Simulation summary

We ran DD-PBE0 on Ga3Al2P2As3 (C2) and found that its calculated widest band gap in the vicinity of the Fermi level is 2.014 eV and its calculated HOMO-LUMO gap is 2.014 eV. We ran PBEsol on a Sc2Pd2Sn(0001) slab (R-3m) (9.8 Å thick film) and found that its E_surf is 1.45 J m⁻². We ran HSE06 on Ga3AlNAs3 (Pmm2) and found that its calculated electronic band gap is 0.00 eV. When MgBeGe2P4 (I-4) is calculated with r²SCAN, the C44 is 61.67 GPa, the VRH Poisson's ratio is 0.251, the longitudinal wave velocity of the polycrystalline aggregate is 6.739 km/s, the transverse sound velocity vt of the polycrystalline aggregate is 3.884 km/s and the θD from the mean sound velocity is 475.5 K. We ran HSE06+D3(BJ) on a two-dimensional (2D) nanosheet of Hf2VSnS8 (P2/m) (2 monolayers) and found that its magnetization M is 0.08 μ_B/atom. When a BaGaAlTe4(100) slab (P4/nbm) (16.8 Å thick film) is calculated with HSE06, the calculated minimum direct band gap is 2.067 eV. We ran PBEsol on a neutral I monovacancy in Ag4Br3I (I-42m) (32 atoms/cell) (remark: doubtful: the cell, or its vacuum, may be too small for this result) and found that its calculated widest band gap in the vicinity of the Fermi level is 0.560 eV. When undoped AgBr0.75I0.25 (alloy, Fm-3m) is measured, the band gap is 2.45 eV (4.2 K, analysis of the indirect optical absorption edge). When a neutral O monovacancy (next to 2 Hf and 1 Ti) in TiHf2NbO8 (Cmmm) (24 atoms/cell) is calculated with AM05, the total magnetization of the cell is 2 μB and the largest atomic spin magnetic moment is 0.695 μB. We ran PBEsol on a WMn2Al(110) slab (Fm-3m) (8.3 Å thick film) and found that its vacuum work function is 4.90 eV. When a Zr4NbGa3(101) slab (I4/mcm) (11.7 Å thick film) is calculated with PBEsol, the E_surf is 1.99 J m⁻². When Ga2AlAs3 (P31m) is calculated with PBEsol, the transverse sound velocity vt of the polycrystalline aggregate is 2.929 km/s and the θD from the mean sound velocity is 342.1 K. We ran HISS on LaVOSe2 (C2/m) and found that its largest atomic spin magnetic moment is 1.960 μB. We ran SevenNet-0+D3(BJ) (machine-learned potential) on a Br atom occupying a Cl lattice site in KO2Cl (Cmcm) (substitution level 1/8) and found that its ΔE_sub is 0.05 eV. We ran TASK on K6CuSi2O8 (P-1) and found that its largest atomic spin magnetic moment is 0.573 μB. When a neutral Zr-on-Bi antisite in Zr6FeBi2 (P31m) (relative to the pure elements, supercell of 27 atoms) is calculated with PET-MAD-S 1.6 (machine-learned potential), the formation energy E_f is 1.92 eV. When a Si atom occupying an Al lattice site in Heusler TiCu2Al (substitution level 1/8) is calculated with r²SCAN, the average DOS within approximately ±0.4 eV of the Fermi level is 0.434 states/eV per atom. We ran r²SCAN on a neutral Al-on-Pt antisite in PtNi3Al4 (I4/mmm) (32-atom cell, from the pure elements) and found that its formation energy E_f is 2.48 eV. We ran r²SCAN on a TiCoAs(010) slab (Pnma) (3.7 Å thick film) and found that its vacuum work function is 4.41 eV. We ran MS1 on a Pb atom occupying a Ga lattice site (site 2 of 2) in In2GeGa2Te5 (Cm) (substitution level 1/6) and found that its average DOS within approximately ±0.4 eV of the Fermi level is 0.323 states/eV per atom. When Se substituting for N (3-fold site) in P4N6O (Pnnm) (1 in 24) is calculated with rev-vdW-DF2, the total magnetization of the cell is 1 μB and the largest atomic spin magnetic moment is 0.204 μB. When a RhCo2Pt(100) slab (I-4m2) (5.5 Å thick film) is calculated with r²SCAN+rVV10, the magnetization M is 1.43 μ_B/atom. We ran EV93 on a Pt2Zn4AlSi(11-20) slab (P-6m2) (4.2 Å thick film) and found that its average DOS within approximately ±0.2 eV of the Fermi level is 0.445 states/eV per atom. When a MnCo4Ni8(100) slab (C2/m) (11.7 Å thick film) is calculated with MEAM (force field), the E_surf is 2.10 J m⁻². We ran r²SCAN on a neutral Te monovacancy (5-fold site) in Sc4AsTe4 (C2/m) (relative to the pure elements, supercell of 27 atoms) and found that its formation energy E_f is 3.77 eV. We ran r²SCAN+SOC on a Sc2Al3Ge2(100) slab (C2/m) (9.6 Å thick film) (remark: doubtful: it includes the strain energy of another functional's geometry) and found that its E_surf is 1.27 J m⁻². We ran HSE06 on the (110) surface of Rb2HgO2 (I4/mmm) (11.6 Å film) and found that its calculated electronic band gap is 3.49 eV. When a neutral Sb monovacancy in In3AlP2Sb2 (Fmm2) (32 atoms/cell) is calculated with PBEsol (remark: doubtful), the total magnetization of the cell is 0.421 μB and the largest atomic spin magnetic moment is 0.065 μB. When a Bi atom occupying a Nb lattice site (site 2 of 2) in Hf3Zr2Nb2N7 (R3m) (dopant: Bi, 16.7%) is calculated with PBEsol, the average DOS within approximately ±0.4 eV of the Fermi level is 0.329 states/eV per atom. We ran HLE17 on a Sb atom occupying a Pb lattice site (site 1 of 4) in Pb4S3Te (Pm) (substitution level 1/16) and found that its calculated widest band gap in the vicinity of the Fermi level is 0.910 eV and its calculated HOMO-LUMO gap is 0.000 eV. We ran HISS+SOC on a two-dimensional (2D) nanosheet of HfP2O6F2 (P-3m1) (1 layer thick) and found that its calculated electronic band gap is 7.90 eV. When TaNiRh (C2) is calculated with optPBE-vdW, the average DOS within approximately ±0.4 eV of the Fermi level is 0.674 states/eV per atom. We ran PBEsol on a neutral Hf monovacancy (site 2 of 2) in BaHf4S8 (R-3m) (26 atoms/cell) and found that its average DOS within approximately ±0.4 eV of the Fermi level is 0.349 states/eV per atom.